vdW-DF gives AsTaO4 (space group Cmc21) an average volume per atom of 14.1 Å^3/atom.

PET-OMat-S+D3(BJ) (machine-learned potential) predicts that ordered Al0.5Ga0.5P (space group P-4m2) (4:4 superlattice) has an average volume per atom of 20.2 Å^3/atom.

LDA gives ordered Hg0.25Zn0.75Te (space group P-43m) an average volume per atom of 28.9 Å^3/atom.

PET-OMat-S (machine-learned potential) predicts that GaAl6P3As4 (space group C2/m) has an average volume per atom of 17.8 Å^3/atom.

BEEF-vdW gives ordered PtSe1.2Te0.8 (space group P3m1) (pressure: 1 GPa) an average volume per atom of 23.2 Å^3/atom.

GGA-PBEsol predicts that ordered Mg0.5Cd0.25Zn0.25Se (space group Cm) (-0.8% equibiaxial strain in (001)) has an average volume per atom of 25.5 Å^3/atom.

Stillinger-Weber (force field) gives HgZn3SeS3 (space group Pmm2) an average volume per atom of 21.9 Å^3/atom.

HSE06+D3(BJ) gives NaNbOCl4 (space group C2) an average volume per atom of 22.2 Å^3/atom.

BEEF-vdW gives ordered Ba0.5Ca0.5AgAs (space group P-3m1) (-2% equibiaxial strain in (11-20)) an average volume per atom of 25.3 Å^3/atom.

PBEsol+U gives HT-LCO an average volume per atom of 7.8 Å^3/atom. As measured, it has a volume of 8.06 Å³/atom (diffraction).

r²SCAN gives Y2Sc2AlN5 (yttrium scandium aluminum nitride) (space group R3m) an average volume per atom of 12.0 Å^3/atom.

r²SCAN predicts that Al2Ga3BP6 (space group Pmm2) has an average volume per atom of 18.8 Å^3/atom.

SevenNet-0+D3(BJ) (machine-learned potential) gives PbCd3Se2S2 (space group C2) an average volume per atom of 29.0 Å^3/atom.

HSE predicts that La3FeSb (lanthanum iron antimonide) (space group P4mm) has an average volume per atom of 28.9 Å^3/atom.

GGA-PBEsol predicts that ordered Ga0.75Al0.25P0.5Sb0.5 (space group P3m1) (+2% axial strain in the [11-20] direction) has an average volume per atom of 24.5 Å^3/atom.

HSEsol gives ordered CdSn0.5Ge0.5As2 (space group I-42m) an average volume per atom of 26.0 Å^3/atom.

rev-vdW-DF2 predicts that Sb2Se2Te (space group R-3m) (-1% axial strain in the [0001] direction) has an average volume per atom of 28.8 Å^3/atom. Experiment gives unstrained Sb2Se2Te (R3m) a volume of 28.79 Å³/atom (diffraction).

PET-OMat-S (machine-learned potential) gives Mo5RuPtAl intermetallic (space group Pmm2) an average volume per atom of 15.3 Å^3/atom.

GGA-PBEsol gives ordered In0.75Ga0.25Sb0.25P0.25As0.5 (space group Cm) an average volume per atom of 27.5 Å^3/atom.

PBEsol0 gives B7P2As3Sb2 (space group R3m) an average volume per atom of 14.0 Å^3/atom.

r²SCAN predicts that ordered Mg0.5Zn0.5Se (space group R-3m) has an average volume per atom of 19.6 Å^3/atom.

GGA-PBEsol predicts that ordered ZnSe0.25S0.5Te0.25 (space group Cm) has an average volume per atom of 22.1 Å^3/atom.

vdW-DF2 gives ScAgTe2 (scandium silver telluride) (space group P-3m1) an average volume per atom of 30.1 Å^3/atom.

r²SCAN+D4 gives LiAu2BiCl6 (space group R-3) an average volume per atom of 24.0 Å^3/atom.

r²SCAN+rVV10 gives Nb3Ru intermetallic (space group Fm-3m) an average volume per atom of 16.5 Å^3/atom.

r²SCAN+D3(BJ)-ATM+SOC gives ZrMoSi (zirconium molybdenum silicide) (space group P-62m) an average volume per atom of 16.7 Å^3/atom.

SevenNet-l3i5 (machine-learned potential) gives lithium hydrogen difluoride (space group R-3m) an average volume per atom of 8.9 Å^3/atom.

r²SCAN+D3(BJ) predicts that Ag3VS2Se2 (space group Cmm2) has an average volume per atom of 26.9 Å^3/atom.

r²SCAN gives Au2Ag8InSb (gold silver indium antimonide) (space group C2/m) (pressure: 5 GPa) an average volume per atom of 17.5 Å^3/atom.

r²SCAN gives Mg2BeHgZn2S6 (space group C2) an average volume per atom of 20.5 Å^3/atom.

r²SCAN+rVV10 gives gallium niobate (space group C2/m) an average volume per atom of 12.4 Å^3/atom. As measured, GaNbO4 (C2) has a volume of 12.59 Å³/atom (diffraction).

r²SCAN+D3(BJ) gives Zr2TiPd3Zn6 intermetallic (space group Imm2) an average volume per atom of 15.2 Å^3/atom.